DFT results

Pt5P2 in C2/c, (001) surface, 3.7 Å film | DFT-r2SCAN | surface energy γ 1.45 J/m²
TaV2SnS8 in P2/m | HSE06+D3(BJ) | magnetic moment per atom 0.25 μ_B/atom
KI (potassium iodide) in Fm-3m, No. 225 | AM05 | V/N 45.6 A^3/atom; vs experiment: volume = 43.78 Å³/atom (diffraction)
intermetallic Ti4AuGa3 in P4/mmm, No. 123 | MACE-MPA-0 (machine-learned potential) | V/N 16.1 A^3/atom
intermetallic NbCr(110) in Pm-3m, No. 221, 6.5 Å slab | DFT-HSE06 | D(E) averaged from about 0.2 eV below to about 0.2 eV above EF 0.541 states/eV per atom | spin polarization ratio near the Fermi energy -44.41 % | largest local spin magnetic moment μ_spin 3.199 μB
YBiO2I2, Se substituting for I (next to 1 Bi, 4 I, 4 O and 4 Y) in a sheet, 1 in 8 | MACE-MPA-0 (machine-learned potential) | substitution energy E_sub 0.70 eV
intermetallic TiCu2Al in Fm-3m, No. 225, substitutional platinum on the copper site, 1/16 substitution | DFT (LDA) (remark: doubtful: it includes the strain energy of another functional's geometry) | substitution energy E_sub -1.61 eV
Si3CN4 in Pm, No. 6 | DFT-HSE06 | E_mix (ref. CN and SiN, both Pnnm) 191.8 meV/atom
K2MoO2S2 (potassium dithiomolybdate) in C2/c, No. 15, (001)-oriented surface, 12.3 Å slab | WC | electron affinity χ 3.37 eV
manganese iron germanide (Mn2FeGe), thin (110)-oriented layer, ~8 Å thick, outermost Mn replaced by V | DFT-PBEsol | mean nearest-neighbor separation 2.387 Å | height difference Δz between the highest and lowest atoms 6.543 Å | first-neighbor distance from a substitutional site to the film's host atoms 2.353 Å
Fe2B (diiron boride) in I4/mcm, No. 140, substitutional ruthenium on the iron site, 1/16 substitution | DFT-HSE06 (remark: doubtful) | substitution energy E_sub -0.36 eV
intermetallic Nb3W4Mo in P4mm, No. 99 | DFT-PBEsol (remark: without LO-TO splitting) | highest-frequency Γ mode without LO–TO splitting 261 cm^-1
Al2TaNbO8 in Cm | DFT-PBEsol | V/N 11.8 A^3/atom
InAl2Ga3Te3Se3 in Cm, No. 8 | r2SCAN+D3(BJ) | ΔHf -0.57 eV per atom
intermetallic V2TiGa2 in P4/mbm, No. 127 | HSE12s | V/N 14.4 A^3/atom
YAl3N4 in Pm-3m | DFT-PBEsol | hole effective mass (harmonic mean over directions) 0.424 m₀
niobium sulfide (Nb2S) in C2/m, No. 12, substitutional nitrogen on the sulfur site (site 1 of 2), 1/12 substitution | DFT-r2SCAN | substitution energy E_sub 1.48 eV
CrSi2-type niobium digermanide(0001), 9.0 Å slab | DFT-PBEsol | D(E) averaged from about 0.2 eV below to about 0.2 eV above EF 0.851 states/eV per atom
intermetallic HfPtPd2(001) in Cmcm, No. 63, 6.9 Å slab | HSE12s | D(E) averaged from about 0.2 eV below to about 0.2 eV above EF 0.311 states/eV per atom
Ac2S2Te(10-11) in P-3m1, No. 164, 11.1 Å slab | rev-vdW-DF2 | IP 3.11 eV
calcium bismuth zirconium oxide (CaBi2ZrO6) in R3, No. 146, substitutional tin on the bismuth site (site 2 of 2), 1/8 substitution | DFT-r2SCAN | total spin moment ms of the cell 1 μB | largest local spin magnetic moment μ_spin 0.196 μB
intermetallic Mg2HfZn3 in P4/mmm, No. 123 | rev-vdW-DF2 (remark: doubtful: it includes the strain energy of another functional's geometry) | ΔHf -0.14 eV per atom
hafnium zirconium tin sulfide (HfZrSnS6) in R3, No. 146 | rVV10 (remark: doubtful: the gap is so narrow that the bands may be inverted) | effective mass of electrons 0.61 m₀
Mg3BN3 in P63/m, (0001) surface, 6.7 Å film | sX-LDA | IP 5.55 eV
BaBr2 (barium bromide) in P31m, No. 157, neutral barium vacancy (site 2 of 2), Br-rich limit, 27-atom supercell | DFT-HSE06 (remark: doubtful: it includes the strain energy of another functional's geometry) | E_f 2.32 eV
USb (uranium antimonide) in Pm-3m, No. 221, (110)-oriented surface, 13.0 Å slab | rVV10 | magnetic moment per atom 1.51 μ_B/atom
Zr3Nb2CN4 in Cm, neutral C-on-N antisite (site 1 of 4), 30-atom cell, from the pure elements | DFT-HSE06 (remark: doubtful: it includes the strain energy of another functional's geometry) | E_f 1.02 eV
NaAgIn2Te4 in I-42m, Cd substituting for In, 1 in 8 | DFT-HSE06 (remark: doubtful: it includes the strain energy of another functional's geometry) | substitution energy E_sub 0.87 eV
tungsten tin sulfide (WSnS4) in C2/m, No. 12, ultrathin sheet, layer number N = 1 | SCAN+rVV10 | work function Φ 6.08 eV
intermetallic AgCu2Sn4(10-11) in R-3m, No. 166, 3.7 Å slab | DFT-r2SCAN | surface energy γ 0.53 J/m²
Ga4NP2Sb in Fmm2, No. 42 | HSEsol | computed band gap Eg 1.65 eV
HfSnS4, P substituting for S (next to 1 Hf and 2 Sn) in a sheet, 6.25% P | DFT-PBEsol | total spin moment ms of the cell 1 μB | largest local spin magnetic moment μ_spin 0.445 μB